DFT results

Task: estimate the r²SCAN+D3(BJ) result for Mg2SnSiN4 (space group I-42m) (-4.5% uniaxial strain along [100]).
Answer: volume 11.8 Å³ per atom

Q: What does r²SCAN+D3(BJ)-ATM give for zinc telluride (space group F-43m) (remark: without LO-TO splitting)?
A: The highest zone-center phonon is 180 cm⁻¹.
Measurements on ZnTe (F-43m) find a highest zone-centre phonon of 177 cm⁻¹ (zinc blende, single crystal, 300 K, off-resonance Raman).

Task: estimate the vdW-DF-C09 result for KScPo2 (space group P63/mmc).
Answer: volume 33.8 Å³ per atom

Task: estimate the PET-OMat-S (machine-learned potential) result for Nb4N2SnS (space group P-6m2).
Answer: shear modulus (Hill average) 60.51 GPa, Young's modulus (Hill average) 159.6 GPa, elastic constant C11 196.0 GPa, elastic constant C12 79.51 GPa, elastic constant C13 146.8 GPa and elastic constant C33 269.9 GPa

Task: estimate the r²SCAN result for tetragonal BaPbO3 (space group I4/mcm) (+2% biaxial strain in the (100) plane).
Answer: lowest optical phonon at the zone centre (negative if imaginary) -47.11 cm⁻¹

Q: What does LDA give for Ti2NiAl3 (space group P3m1) (keeping the Ti2AgAl3 lattice)?
A: The calculated band gap is 0.00 eV.

Task: estimate the r²SCAN result for Li2In2STe3 (space group C2).
Answer: static dielectric constant 9.1

Q: What does HSE12s give for ScNb2Mn3 (space group P4/mmm) (pressurized to 8 GPa) (remark: doubtful: the cells may be in different spin or electronic states, so their differences needn't come from the stated change)?
A: The volume is 17.8 Å³ per atom.

Q: What does r²SCAN give for Nb2Pd (space group C2/m)?
A: The volume is 16.8 Å³ per atom.

Task: estimate the HSE result for WZrS2Se2 (space group P3m1).
Answer: density of states within about 0.2 eV of the Fermi level 0.194 states/eV per atom

Q: What does LDA give for ScGaAl2N4 (space group Cmmm) (remark: doubtful: it includes the strain energy of another functional's geometry)?
A: The formation energy is -1.60 eV per atom.

Task: estimate the OFR2 result for MnCo2Ge (space group Fm-3m) (under uniaxial strain of +1.6% in the [111] direction).
Answer: volume 11.4 Å³ per atom

Q: What does GGA-PBEsol give for HfSi4C5 (space group Cm)?
A: The volume is 11.2 Å³ per atom.

Q: What does r²SCAN give for AgCuPS4 (space group I-4) (ε_biax = -3% in the (001) plane)?
A: The density of states within about 0.2 eV of the Fermi level is 0.811 states/eV per atom, the energy relative to the unstrained cell is 4.583 meV/atom and the mean in-plane stress, positive in tension is -0.920 GPa.

Q: What does GGA-PBEsol give for V3AuCu (space group I4mm)?
A: The volume is 13.4 Å³ per atom.

Q: What does evGW0@r²SCAN give for Au2H2SeS (space group Cm)?
A: The calculated band gap is 2.91 eV.

Q: What does r²SCAN give for Li2CdI4 (space group Cmmm)?
A: The mean electronic relative permittivity is 4.167 and the long-wavelength refractive index (mean over directions) is 2.041.

Q: What does AM05 give for Cs2AgCl7 (space group I4/mmm) (remark: doubtful)?
A: The hole mass (harmonic mean over directions) is 1.079 m_e.

Q: What does BLYP give for ScAlN2 (space group Pmmn) (+1.5% uniaxial strain along [100])?
A: The energy relative to the unstrained cell is 2.895 meV/atom and the uniaxial stress, positive in tension is 6.058 GPa.

Q: What does AM05 give for Ca2Zn2S3Se (space group Pm)?
A: The volume is 24.2 Å³ per atom.

Q: What does r²SCAN give for MgScHf (space group P3m1)?
A: The density is 5.904 g/cm³, the mean distance to the nearest neighbour is 3.124 Å, the lattice constant a is 3.191 Å, the lattice constant c is 7.905 Å and the mean distance from the Hf site to its 12 nearest neighbours is 3.177 Å.

Q: What does PET-OMAD-S (machine-learned potential) give for MoPd5 (space group P-62m)?
A: The formation energy is -0.10 eV per atom.

Q: What does GGA-PBEsol give for LiScTe2 (space group R-3m)?
A: The lowest optical phonon at the zone centre (negative if imaginary) is 93.26 cm⁻¹.

Task: estimate the r²SCAN result for KInI2 (space group R3m).
Answer: calculated band gap 2.69 eV

Q: What does GGA-PBEsol give for 2H-SiC (space group P63mc) (+4.5% shear strain between [1-100] and [0001])?
A: The energy relative to the unstrained cell is 9.795 meV/atom and the shear stress is 6.722 GPa.

Q: What does MVS give for GdCuMnGe2 (space group I-4m2) (ε_biax = -2.4% in the (100) plane)?
A: The calculated band gap is 0.00 eV.

Task: estimate the WC result for Lu3RhNi2 (space group P4/mmm) (on the lattice of Sc3RhNi2).
Answer: density of states within about 0.2 eV of the Fermi level 0.542 states/eV per atom

Q: What does CHGNet 0.3.0 (machine-learned potential) give for cobalt distannide (space group I4/mcm)?
A: The lowest optical phonon at the zone centre (negative if imaginary) is 14.05 cm⁻¹.

Task: estimate the GGA-PBEsol result for CoGe2 (space group Fm-3m).
Answer: lowest optical phonon at the zone centre (negative if imaginary) 183.7 cm⁻¹

Task: estimate the GGA-PBEsol result for Hf2CoCuGe2 (space group P3m1).
Answer: density of states within about 0.2 eV of the Fermi level 0.250 states/eV per atom, shear modulus (Hill average) 90.63 GPa, Young's modulus (Hill average) 228.4 GPa, elastic constant C11 289.2 GPa, elastic constant C12 123.9 GPa and elastic constant C13 95.12 GPa

Task: estimate the SevenNet-0 (machine-learned potential) result for chalcopyrite BeGeN2 (remark: without LO-TO splitting).
Answer: highest zone-center phonon 722 cm⁻¹

Q: What does r²SCAN give for NaIn2GaF6 (space group Fm-3m)?
A: The hole mass (harmonic mean over directions) is 1.877 m_e.